Computed values

When the ordered Mg₀.₂Zn₀.₈Co₂Si(122) surface (P4/m) (slab: large) is calculated with learned potential, on a structure that it relaxed and DFT didn't, the adsorption energy of H by a learned potential, on a structure that it relaxed and DFT didn't is -0.68 eV. We ran r²SCAN on LiTlBa₂Mg₄Cr₂O₈(PO₄)₄ (R3) and found that its calculated band gap is 2.93 eV. When Pd3Cu (Pm-3m) is calculated with r²SCAN, the calculated band gap is 0.00 eV. We ran r²SCAN on the MgAl₆SiP₈(011) surface (Pm) and found that its surface energy is 0.94 J/m2. We ran r²SCAN on PbO₂ (P2/m) and found that its volume is 14.9 Å³/atom. In experiments on PbO2 (P42/mnm), the volume is 13.88 Å³/atom (diffraction). We ran GGA-PBEsol on the (21-30) surface of CaRh2Zn3 (P6/mmm) and found that its work function is 3.72 eV. When the Zr₂VAl₃(101) surface (Cmcm) is calculated with r²SCAN, the surface energy is 1.90 J/m2. When Sc₂BiSb (R3̄m) is calculated with r2SCAN+rVV10, the shear modulus is 39 GPa and the Young's modulus is 99 GPa. When LiCu₂Al (Fm3̄m) is calculated with r²SCAN, the density is 5.39 g/cm³, the energy above competing phases is -12 meV/atom, the cohesive energy is 3.45 eV/atom and the states at Fermi level is 0.27 per eV per atom. When the (10-11) surface of Zr2Be17 (R-3m) is calculated with r2SCAN+rVV10, the surface energy is 2.88 J/m2. We ran r2SCAN+rVV10 on NiAs-type ScTe (P63/mmc) and found that its bulk modulus is 70 GPa. We ran GW (G0W0 from r2SCAN) on CrVO4-type InPO₄ (start: r²SCAN) and found that its calculated band gap is 5.64 eV. When InPO4 (Cmcm) is measured, the band gap is 4.5 eV (orthorhombic). When Mg₈Cd₇PbSn₁₆P₃₂ (P4̄) is calculated with HSEsol, the formation energy is -0.23 eV/atom. When the ordered TiCuGe₀.₅Si₀.₅(103) surface (Pmn2₁) is calculated with r²SCAN, the surface energy is 1.90 J/m2. When SrAgCuTe₂ (Pnma) is calculated with HSE06+D3, the formation energy is -0.86 eV/atom. We ran G0W0 from r2SCAN (with r2SCAN's spin-orbit coupling added) on ThHf2Se6 (P-31m) and found that its calculated least direct gap by G0W0 with spin-orbit coupling is 2.54 eV and its calculated excess of the least direct gap over the band gap by G0W0 with spin-orbit coupling is 0.54 eV.